When Ba2SrNa [Cmmm] (on the lattice of Ba2SrCa) is calculated with PBEsol, the electrical resistivity at 300 K is 69 uOhm cm.

We ran PBEsol on Co3NiSi8 [Pm-3m] and found that its electrical resistivity at 300 K is 8 uOhm cm.

When Ti6PtSn [Pm-3] is calculated with PBEsol, the electrical resistivity at 300 K is 72 uOhm cm.

We ran PBEsol on NiSi2 [Fm-3m] (+1.2% biaxial strain in the (111) plane) and found that its electrical resistivity at 300 K is 11 uOhm cm. When unstrained NiSi2 (Fm-3m) is measured, the resistivity is 50 μΩ cm (295 K).

When Zr2VC2N [P-3m1] is calculated with r2SCAN, the electrical resistivity at 300 K is 92 uOhm cm.

We ran r2SCAN on NbAs [P-6m2] (remark: doubtful) and found that its electrical resistivity at 300 K is 25 uOhm cm. Experimentally, NbAs (I41md) has a resistivity of 35 μΩ cm (single crystal, 300 K, electrical transport).

We ran r2SCAN on SrZnSi [P63/mmc] (remark: doubtful) and found that its electrical resistivity at 300 K is 76 uOhm cm.

When NbPd6Sb [P4/mmm] is calculated with PBEsol, the electrical resistivity at 300 K is 44 uOhm cm.

When SrMg [Pm-3m] is calculated with r2SCAN, the electrical resistivity at 300 K is 18 uOhm cm.

When IrAlCu6 [P4/mmm] is calculated with r2SCAN, the electrical resistivity at 300 K is 7 uOhm cm.

When In3P2As [P-3m1] is calculated with r2SCAN, the electrical resistivity at 300 K is 45 uOhm cm.

When TaAu [P4/nmm] (4/4 superlattice) is calculated with PBEsol, the electrical resistivity at 300 K is 25 uOhm cm.